compound; space group; case; theory; remark; result; experiment
InGa5As3Sb3; Cm; -; PBEsol+D3; doubtful: it includes the strain energy of another functional's geometry; formation energy from the elements -0.17 eV per atom; -
MgCd2ZnS4; Pmmm; at 3 GPa; PBE; -; V/N 18.5 Å³ per atom; -
zirconium manganese telluride Zr6MnTe2; P-62m; (10-10) plane strained biaxially by +3%, remaining dimensions unchanged; PET-OMat-S (machine-learned potential); -; "strain energy per atom 25.29 meV per atom; half-trace of the in-plane stress tensor (compression negative) 5.842 GPa"; -
gallium aluminum phosphide GaAlP2; P3m1; constrained to the GaAlAs2 lattice; PBEsol; without LO-TO splitting; maximum zone-center phonon frequency (no LO-TO splitting) 376 1/cm; -
In2Ga2SSe3; P3m1; biaxially strained by +1% in the (0001) plane; PBEsol; -; average electron effective mass 0.11 m₀; -
As2Se3; -; 2D slab, constrained to the Sb2Se3 lattice; rSCAN; -; calculated minimum vertical band gap 0.583 eV; -
InGaPSb; P3m1; at 6 GPa; HSE06+D3(BJ); -; calculated minimum vertical band gap 0.979 eV; -
calcium zirconium tin oxide Ca2ZrSnO6; I4/m; -; PBE; doubtful; harmonic mean of the directional hole effective masses 1.508 m₀; -
HfPtSi2; Pmn21; -; PET-OMAD-S (machine-learned potential); -; formation energy from the elements -0.71 eV per atom; -
calcium silver arsenide CaAgAs; P-62m; -; PET-MAD-S 1.6 (machine-learned potential); -; V/N 21.3 Å³ per atom; volume = 21.32 Å³/atom (diffraction)
TiHfCN; P4/mmm; +1.5% biaxial strain in the (001) plane; WC; -; "average DOS within approximately ±0.2 eV of the Fermi level 0.292 states/eV per atom; Fermi velocity averaged over the Fermi surface 6.732 10⁵ m/s; strain energy per atom 9.507 meV per atom; half-trace of the in-plane stress tensor (compression negative) 9.482 GPa"; -
Co3S4; Fd-3m; +0.5% biaxial strain in the (001) plane; PBE; -; "theoretical density 5.001 g/cm^3; average nearest-neighbour interatomic distance 2.173 Å; shortest S–neighbor distance in the first coordination shell 2.138 Å; longest S bond length in the first coordination shell 2.266 Å; strain perpendicular to the (001) plane -0.516 %"; unstrained Co3S4 (linnaeite, spinel type, Fd-3m): density = 4.8772 g/cm³ (298 K, X-ray diffraction)
cubic PbZrO3; Pm-3m; -; PBEsol; doubtful; harmonic mean of the directional hole effective masses 1.561 m₀; -
intermetallic Pt2Co3Ni3; P4mm; -; SevenNet-l3i5 (machine-learned potential); -; "c44 133.4 GPa; Hill-averaged Poisson ratio 0.329; speed of sound (longitudinal, polycrystalline) 5.335 km/s; vt (polycrystal) 2.693 km/s; elastic-constant Debye temperature TD 391.6 K"; -
zirconium iron germanide ZrFe6Ge6; P6/mmm; -; LDA (VWN); -; "average DOS within approximately ±0.4 eV of the Fermi level 1.064 states/eV per atom; degree of spin polarisation around EF -32.78 %; highest spin moment of any atom 1.560 μ_B"; ordered moment = 1.96 μB (for Fe, 2 K, powder neutron diffraction)
cobalt nickel silicide Co2Ni3Si10; C2/m; -; PET-OMat-S (machine-learned potential); without LO-TO splitting; maximum zone-center phonon frequency (no LO-TO splitting) 393 1/cm; -
ScInN2; C2/m; -; HSE06; -; calculated electronic band gap 2.60 eV; -
mercury zinc telluride HgZnTe2; P63mc; -; r2SCAN; -; K0 44 GPa; -
V5P4Br4; Cm; -; LDA; -; V/N 17.1 Å³ per atom; -
SnGeTe4; Cmmm; -; PBE; -; formation energy from the elements 0.17 eV per atom; -
FeNiP2Br2; Pm; biaxially strained by -1.2% in the (001) plane; PBEsol; -; V/N 16.4 Å³ per atom; -
lithium tantalum niobium oxide Li2TaNbO6; R3; biaxially strained by -0.75% in the (11-20) plane; PBEsol; -; V/N 10.4 Å³ per atom; -
intermetallic Ag2CuSn; Pmn21; (001) plane strained biaxially by -1.5%, remaining dimensions unchanged; r2SCAN; -; "average nearest-neighbour interatomic distance 2.798 Å; shortest Ag–neighbor distance in the first coordination shell 2.790 Å; longest Ag bond length in the first coordination shell 2.984 Å"; -
SiO2; P42/mnm; constrained to the GeO2 lattice; PBE; -; calculated minimum vertical band gap 2.634 eV; -
GaAl6As6Sb; R3m; -; optB88-vdW; -; formation energy from the elements -0.53 eV per atom; -
intermetallic GdRu4Ga8; I4/mmm; biaxially strained by -1.5% in the (001) plane; PET-OMat-S (machine-learned potential); -; V/N 16.0 Å³ per atom; -
Cu2NbN2Br; P-6m2; -; SevenNet-l3i5 (machine-learned potential); -; formation energy from the elements -0.03 eV per atom; -
defect chalcopyrite CdAl2Te4; -; biaxially strained by +1.5% in the (001) plane; r2SCAN+rVV10; doubtful; average electron effective mass 0.32 m₀; -
tin lead silicide Sn3Pb3Si2; P3m1; uniaxial strain ε = +1% along [1-100]; PBE; -; calculated electronic band gap 0.00 eV; -
silver copper sulfide AgCuS; Cmcm; -; PBE; -; calculated electronic band gap 0.23 eV; AgCuS (room-temperature orthorhombic (beta), Cmc21): band gap = 0.9 eV (optical diffuse reflectance)
Na2AgScF6; Fm-3m; -; PET-MAD-S 1.6 (machine-learned potential); without LO-TO splitting; maximum zone-center phonon frequency (no LO-TO splitting) 570 1/cm; -
WGeSi; Cm; uniaxial strain ε = +1.6% along [001]; PBEsol; -; "longest W bond length in the first coordination shell 2.746 Å; average strain perpendicular to the loading direction -0.291 %"; -